Simulation summary

Within HSE06, monoclinic O6Si2Ti (C2, monoclinic) is found to have a calculated min. direct gap of 6.012 eV. tetragonal AlAs5Ga4 (I-4, tetragonal) was studied in WC, where its calculated min. direct gap equals 0.651 eV. As measured, Al0.2Ga0.8As (alloy, F-43m) has a band gap of 1.7 eV (film, host layers of quantum well solar cell). Within HSE06@PBE, rhombohedral bismuth oxytelluride (R3m, rhombohedral) is found to have a calculated min. direct gap of 0.718 eV. Within HSE06@PBE, trigonal silicon carbide (P3m1, trigonal) is found to have a calculated min. direct gap of 3.918 eV. In experiments on SiC (cubic, F-43m), the smallest direct gap is 6.0 eV (300 K). Within HSE06, rhombohedral HfO6Pb2Ti (R3m, rhombohedral) is found to have a calculated min. direct gap of 4.232 eV. rhombohedral AlLa2O6Sc (R-3, rhombohedral) (+1% uniaxial strain along [1-100]) was studied in r²SCAN, where its calculated min. direct gap equals 4.649 eV. rhombohedral MgO2Zn (R-3m, rhombohedral) was studied in r²SCAN, where its calculated min. direct gap equals 3.675 eV. Experimentally, MgO2Zn (alloy, P63mc) has a band gap of 4.5 eV (film). Within LDA, K2SbNbO6 (Pmm2) is found to have a calculated min. direct gap of 1.267 eV. Within HSE06, Al5NAs4 (R3m) is found to have a calculated min. direct gap of 0.501 eV. trigonal CdS2Zn (P3m1, trigonal) (+1.5% uniaxial strain along [1-100], other dimensions held) was studied in HSE06@PBE, where its calculated min. direct gap equals 2.216 eV. Within HSE06, trigonal AuCl3Li2 (P-3m1, trigonal) is found to have a calculated min. direct gap of 3.398 eV. Within HSE06@PBE, rhombohedral hafnium silicate (R-3m, rhombohedral) (+1.5% biaxial strain in the (0001) plane) is found to have a calculated min. direct gap of 6.306 eV. wurtzite GaP (P63mc) (+0.5% uniaxial strain along [11-20]) was studied in GW (G0W0 from PBE), where its calculated min. direct gap equals 2.105 eV. In experiments on GaP (P63mc), the band gap is 2.19 eV (nanostructure, film, 10 K, photoluminescence excitation). trigonal BeO4Zn3 (P3m1, trigonal) was studied in PBEsol, where its calculated min. direct gap equals 1.230 eV. Within PBEsol, β-MoSi2 (P6222) (remark: doubtful: the gap is so narrow that the bands may be crossed or inverted) is found to have a calculated min. direct gap of 0.534 eV. Within GLLB-SC, Sr2PdO3 (Immm) (+2% uniaxial strain along [001]) is found to have a calculated min. direct gap of 1.362 eV. Within GW (G0W0 from PBE), YGaP2 (P3m1) is found to have a calculated min. direct gap of 1.671 eV. Within HSE06@PBE, orthorhombic MgO3Zn2 (Cmc21, orthorhombic) (Cmc21 order with 33% unlike pairs) is found to have a calculated min. direct gap of 3.204 eV. In the lab, MgO3Zn2 (alloy, P63mc) shows a band gap of 3.99 eV (film, optical transmission). tetragonal Ca2F8PbSn (P4mm, tetragonal) was studied in HSE06@PBE, where its calculated min. direct gap equals 4.192 eV. tetragonal Al2BSb3 (I-4m2, tetragonal) was studied in PBE0, where its calculated min. direct gap equals 1.489 eV. Within PW91, CsCl-type rubidium iodide (-2% biaxial strain in the (001) plane) is found to have a calculated min. direct gap of 3.860 eV. In the lab, unstrained RbI (rocksalt, Fm-3m) shows a band gap of 6.1 eV. Within PBE, monoclinic AlAs2In3P2 (Cm, monoclinic) is found to have a calculated min. direct gap of 0.362 eV. Within HSE06, rock-salt LiCl (Fm-3m) (-1% biaxial strain in the (001) plane) is found to have a calculated min. direct gap of 8.030 eV. Experimentally, unstrained LiCl (Fm-3m) has a band gap of 9.4 eV. Within HSE06@PBE, 2H-AgInO2 (P63/mmc) (-3% biaxial strain in the (0001) plane) is found to have a calculated min. direct gap of 2.299 eV. In the lab, unstrained AgInO2 (3-layer polytype, R-3m) shows a smallest direct gap of 3.0 eV (powder, diffuse reflectance).